1. BrClGe [C2/m, No. 12], under an applied pressure of 4 GPa: HSE calculated band-gap energy 2.92 eV
2. CdSe6Zn5 [P3m1, No. 156], using the MgZn5Se6 cell parameters: PBE0 calculated band-gap energy 2.73 eV; vs expt.: unstrained CdSe6Zn5 (alloy, F-43m): band gap 2.43 eV (295 K, free-exciton photoluminescence)
3. C3Si2Sn5 [Cm, No. 8]: HISS calculated band-gap energy 0.00 eV
4. KLiS [P4/nmm, No. 129], using the RbLiS cell parameters: GW (G0W0@LDA) calculated band-gap energy 4.50 eV
5. CSe2 [Cmce, No. 64]: HSE06+D3 calculated band-gap energy 3.23 eV
6. CCl2Sc2 [R-3m, No. 166]: HSEsol+SOC calculated band-gap energy 1.60 eV
7. BiNa2S4Sc [P2/m, No. 10]: RS-DDH calculated band-gap energy 2.88 eV
8. CaCuPtSi2 [I-4m2, No. 119]: DFT-LDA calculated band-gap energy 0.00 eV
9. Bi2Li2MgZn [P-4m2, No. 115]: HSE calculated band-gap energy 0.33 eV
10. V3Re [Cmmm]: HSE calculated band-gap energy 0.00 eV; vs expt.: V3Re (A15, Pm-3n): band gap 0 eV (a metal, no gap)
11. Ge2HfNb2Ti [I4mm, No. 107]: HSE calculated band-gap energy 0.00 eV
12. AuPSr2 [R3m, No. 160]: DFT-LDA calculated band-gap energy 0.36 eV